Simulation summary

r2SCAN gives MoFeIr2 in P4/mmm (+2.4% uniaxial strain along [001]) a V/N of 14 Å³ per atom.
PBEsol predicts that Mo12As3P in Fm-3 has a V/N of 15 Å³ per atom.
r2SCAN gives Sc₂Ga₄AlInO₁₂ in C2 a calculated electronic band gap of 3.4 eV.
In the lab, unstrained Cu2GeSe3 (tetragonal) shows a density of 5.63 g/cm³ (calculated from X-ray cell). HSE06 gives Cu2GeSe3 in Cmc21 (-0.5% biaxial strain in the (010) plane) a unit-cell edge length a of 11.75 Å, a length of lattice vector b of 6.870 Å, a unit-cell edge length c of 6.472 Å, a theoretical density of 5.552 g/cm^3, an average nearest-neighbor distance of 2.377 Å and a shortest Cu nearest-neighbour distance of 2.413 Å.
HSE06 gives Pt2NiZn in I4/mmm (spins ferromagnetic) (remark: doubtful: it includes the strain energy of another functional's geometry) an enthalpy of formation of -0.6 eV/atom.
mBEEF gives Mn₂CrSe₆ in C2/m an electronic density of states near the Fermi level (within about 0.2 eV) of 0.248 states/eV per atom, a spin polarization near the Fermi level of 56.43 % and a largest on-site spin moment of 3.368 μ_B.
SCAN+rVV10 gives PbCaSn₂O₆ in P4/mmm (remark: doubtful) a hole eff. mass (directional harmonic avg.) of 1.418 mₑ.
PBEsol gives Y₄CoIrPd in P2/m an enthalpy of formation of -0.5 eV/atom.
r2SCAN gives Cd₂PbS₃ in P3̄m1 an enthalpy of formation of -0.7 eV/atom.
r2SCAN gives HfZr2O in C2 (at 3 GPa) a calculated electronic band gap of 0.0 eV.
PBEsol gives CrSi in P2₁3 (ε_biax = -1.5% in the (110) plane) (remark: doubtful: the average over energy may be far from the value at the Fermi level itself, and can even change the other way) an electronic density of states near the Fermi level (within about 0.2 eV) of 1.028 states/eV per atom.
PBEsol predicts that BaCuCrAs₂ in I4̄m2 (parallel spins) has a total magnetic moment per atom of 0.6 μB/atom.
HSE06 gives CuCr5Se8 in F-43m (+1.2% biaxial strain in the (001) plane) a largest on-site spin moment of 3.527 μ_B.
r²SCAN+D3(BJ) gives hexagonal GaTe in P6₃/mmc (external pressure of 6 GPa) a ΔV/V0 of -13.56 %.
vdW-DF-cx gives Hf2ZrTi3Ge2Si in Amm2 (on the lattice of ZrNb2Ti3Ge2Si) an electronic density of states near the Fermi level (within about 0.2 eV) of 0.555 states/eV per atom.
PBEsol+D3(BJ) predicts that Na₂SrSe₂ in P3̄m1 has a hole eff. mass (directional harmonic avg.) of 1.256 mₑ.
HSE06 predicts that Fe₃Pt₂PdNi₆ in Pmm2 (external pressure of 2.5 GPa) has an electronic density of states near the Fermi level (within about 0.4 eV) of 0.243 states/eV per atom, a spin polarization near the Fermi level of -19.15 % and a largest on-site spin moment of 3.629 μ_B.
PBEsol gives BiVF₆ in Fm3̄m an enthalpy of formation of -2.6 eV/atom.
PBEsol predicts that Ca₂MgTe₃ in Immm (remark: doubtful) has a conduction-band effective mass of 0.36 mₑ.
LDA predicts that Cu₂TiN₂ in P3̄m1 has a single-crystal elastic constant C33 of 252.5 GPa, a single-crystal elastic constant C44 of 98.50 GPa, a νH of 0.294, a longitudinal sound velocity vl (polycrystalline) of 7.131 km/s, a polycrystalline shear wave velocity of 3.852 km/s and a θD from the mean sound velocity of 600.4 K.
HSE06 gives HfZrV₂Se₂Te₆ in Pm a calculated electronic band gap of 0.0 eV.
MS-PBEl gives CoN in F-43m an electronic density of states near the Fermi level (within about 0.2 eV) of 0.757 states/eV per atom and an average Fermi velocity of 4.692 10⁵ m/s.
As measured, CO2 (Pa-3) has a volume of 14.82 Å³/atom (150 K, diffraction). SevenNet-l3i5 (machine-learned potential) gives CO₂ in Cc a V/N of 8 Å³ per atom.
MACE-MPA-0 (machine-learned potential) predicts that Al₇P₄As₃ in R3m has a lowest optical phonon frequency at Γ (imaginary shown as negative) of 47.64 1/cm.